First-principles data

Formula  Symmetry  Case  Functional  Remark  Result  experiment
Cu3Au-type MnPt$_3$  -  -  DFT (LDA)  -  density of states within about 0.4 eV of the Fermi level 0.908 states/eV per atom; spin polarisation near the Fermi level 42.15 %; largest spin moment on one atom 3.498 μB  ordered moment 3.72 μB (for Mn, Mn site, incompletely ordered alloy, polarized neutron diffraction)
Pt$_5$Ag$_6$  Cm  Al incorporated on the Pt sublattice (Al$_{Pt}$) (next to 8 Ag and 4 Pt), sublattice concentration 1/15  SG4  -  density of states within about 0.4 eV of the Fermi level 0.522 states/eV per atom  -
CaLaAl$_2$Si$_2$  P$\bar{3}$m1  Zr incorporated on the Ca sublattice (Zr$_{Ca}$), sublattice concentration 1/4  LDA+SOC  -  density of states within about 0.4 eV of the Fermi level 0.377 states/eV per atom  -
TaRuRh$_2$  P4/mmm  Pt incorporated on the Ru sublattice (Pt$_{Ru}$), sublattice concentration 1/8  mBEEF  -  density of states within about 0.4 eV of the Fermi level 0.642 states/eV per atom  -
Ti$_3$Pd$_5$  P4/mmm  -  DFT-PBEsol  -  density of states within about 0.4 eV of the Fermi level 0.767 states/eV per atom  -
V$_5$S$_8$  C2/m  -  SOGGA11  -  density of states within about 0.4 eV of the Fermi level 0.842 states/eV per atom; spin polarisation near the Fermi level 12.29 %; largest spin moment on one atom 1.567 μB  ordered moment 1.5 μB (for V, neutron diffraction)
LaMnRuP$_2$  I$\bar{4}$m2  neutral native P interstitial (P$_{i}$), periodic cell with 25 atoms  TM  -  density of states within about 0.4 eV of the Fermi level 0.620 states/eV per atom  -
TaWSe$_2$Te$_2$  P3m1  neutral Ta vacancy (V$_{Ta}$) (next to 3 Se and 3 Te), periodic cell with 36 atoms  optB88-vdW  -  density of states within about 0.4 eV of the Fermi level 0.344 states/eV per atom  -
HfN  P6$_3$/mmc  neutral N vacancy (V$_{N}$), periodic cell with 36 atoms  DFT-PBEsol  -  density of states within about 0.4 eV of the Fermi level 0.261 states/eV per atom  -
AgZn4In  F-43m  neutral In vacancy, 24-atom cell  OFR2  doubtful  density of states within about 0.4 eV of the Fermi level 0.305 states/eV per atom  -
trirutile WV$_2$O$_6$  -  In incorporated on the W sublattice (In$_{W}$), sublattice concentration 1/4  DFT-PBEsol  -  density of states within about 0.4 eV of the Fermi level 0.504 states/eV per atom; spin polarisation near the Fermi level 63.56 %; net spin moment of the cell 12.85 μB; largest spin moment on one atom 1.285 μB  -
Ru$_5$AuGa$_6$  Immm  -  optB88-vdW  -  density of states within about 0.4 eV of the Fermi level 0.486 states/eV per atom  -
Ti$_{10}$CuSb$_5$  C2  W incorporated on the Ti sublattice (W$_{Ti}$) (6-fold site), sublattice concentration 1/20  HSEsol  -  density of states within about 0.4 eV of the Fermi level 0.533 states/eV per atom  -
Co6Hf2ZrSi6  C2/m  neutral Hf vacancy, 30-atom cell  SG4  -  density of states within about 0.4 eV of the Fermi level 0.542 states/eV per atom  -
HfTi4Se5Te5  P3m1  neutral Se vacancy (site 1 of 5), 45-atom cell  r2SCAN+D3(BJ)  -  density of states within about 0.4 eV of the Fermi level 0.492 states/eV per atom  -
Cr$_2$MoVN$_4$  P$\bar{6}$m2  Al incorporated on the Cr sublattice (Al$_{Cr}$), 25% Al doping  DFT-r2SCAN  -  density of states within about 0.4 eV of the Fermi level 0.405 states/eV per atom  -